Simulation summary

When Tl2Ba2CuO6 (I4/mmm) (-1.5% biaxial strain parallel to (100)) is calculated with DFT (LDA), the V/N is 14.9 Å³/atom. As measured, unstrained Tl2Ba2CuO6 (Cmce) has a volume of 15.87 Å³/atom (diffraction).
We ran PET-OMat-S (machine-learned potential) on ilmenite-type MgSnO3 (R-3) (external pressure of 3 GPa) and found that its V/N is 11.5 Å³/atom.
When ScCo3C (Pm-3m) is calculated with DFT (LDA), the V/N is 10.3 Å³/atom.
When Mg3CTe (Pm-3m) (+2.4% biaxial strain in the (001) plane) is calculated with DFT-PBEsol, the V/N is 18.3 Å³/atom.
When tetragonal ZrO2 is calculated with DFT-PBE, the V/N is 11.4 Å³/atom. In experiments on ZrO2 (P42/nmc), the volume is 11.13 Å³/atom (diffraction).
When M'-YTaO4 (P2/c) (+2.4% biaxial strain parallel to (010)) is calculated with DFT-PBEsol, the V/N is 12.4 Å³/atom. Experiment gives unstrained YTaO4 (P2/c) a volume of 12.21 Å³/atom (diffraction).
When ScGeSbTe4 (F222) is calculated with DFT-PBE, the V/N is 31.0 Å³/atom.
When AgPbCr2F9 (C2/c) is calculated with PBE+U, the V/N is 14.1 Å³/atom.
We ran DFT (LDA) on HfWN (P31m) (+0.8% biaxial strain in the (11-20) plane) and found that its V/N is 13.2 Å³/atom.
We ran DFT-r2SCAN on Al2GeSiO7 (Cm) and found that its V/N is 10.4 Å³/atom.
When InLiO (P4/mmm) (external pressure of 5 GPa) is calculated with DFT (LDA), the V/N is 12.1 Å³/atom.
We ran DFT-r2SCAN on Sc3Co2Ge3 (Cmcm) (+2% biaxial strain in the (001) plane) and found that its V/N is 16.7 Å³/atom. As measured, unstrained Sc3Co2Ge3 (Cmcm) has a volume of 16.76 Å³/atom (diffraction).
We ran DFT-PBE on MgNb2O6 (Cmmm) and found that its V/N is 11.7 Å³/atom. In experiments on MgNb2O6 (Pbcn), the volume is 11.31 Å³/atom (diffraction).
When Zr2Ni (I4/mcm) (-1.2% biaxial strain in the (001) plane) is calculated with EAM (force field), the V/N is 17.6 Å³/atom. As measured, unstrained Zr2Ni (I4/mcm) has a volume of 18.32 Å³/atom (diffraction).
We ran DFT-PBE on Cu3Au-type ScPt3 and found that its V/N is 16.1 Å³/atom. Experiment gives it a volume of 15.50 Å³/atom (diffraction).
We ran DFT (LDA) on vacancy-ordered double perovskite Cs2TeI6 (+2% [111] uniaxial strain) and found that its V/N is 41.0 Å³/atom.
We ran PET-OMAD-S (machine-learned potential) on YMo4N5 (P4/mmm) (-1.5% [001] uniaxial strain) and found that its V/N is 17.6 Å³/atom.
We ran DFT-r2SCAN on K2NiF4 (I4/mmm) and found that its V/N is 14.7 Å³/atom. As measured, it has a volume of 14.99 Å³/atom (diffraction).
We ran DFT-PBEsol on HfO2 (P42/nmc) and found that its V/N is 10.8 Å³/atom. In experiments on HfO2 (P21/c), the volume is 11.53 Å³/atom (diffraction).
When anti-litharge CuI (+2% [110] uniaxial strain) is calculated with DFT (LDA), the V/N is 24.5 Å³/atom. In experiments on unstrained CuI (F-43m), the volume is 29.08 Å³/atom (diffraction).
When TiFe2C (Fm-3m) is calculated with DFT-PBEsol, the V/N is 9.4 Å³/atom.
When PbHgSeTe (P3m1) is calculated with DFT (LDA), the V/N is 34.7 Å³/atom.
We ran DFT-PBE on WMoN2 (Imm2) and found that its V/N is 10.3 Å³/atom.
We ran DFT-PBEsol on MnAu2 (I4/mmm) (+2.4% biaxial strain in the (001) plane) and found that its V/N is 16.4 Å³/atom.
We ran revPBE on TiCoSi (P-62m) and found that its V/N is 13.2 Å³/atom.
When InGaAl2O6 (Cm) (-1.5% biaxial strain in the (010) plane) is calculated with DFT-PBEsol, the V/N is 10.6 Å³/atom.
We ran PET-OMAD-S (machine-learned potential) on TaVSe5 (Pm) and found that its V/N is 28.1 Å³/atom.
When Sr2HfZrO6 (P4/mmm) is calculated with SevenNet-l3i5 (machine-learned potential), the V/N is 14.5 Å³/atom.
We ran PET-OMAD-S (machine-learned potential) on NbP (P-6m2) and found that its V/N is 15.5 Å³/atom.
When GaBNP (P-6m2) (+1.6% [11-20] uniaxial strain) is calculated with PBE+D3(BJ), the V/N is 15.0 Å³/atom.
We ran DFT-PBEsol on Ge3Si3N8 (Imm2) (+3% biaxial strain in the (001) plane) and found that its V/N is 9.4 Å³/atom.
When AuCuMn2Sb2 (Cm) (+0.5% [001] uniaxial strain) is calculated with MACE-MPA-0 (machine-learned potential), the V/N is 20.8 Å³/atom.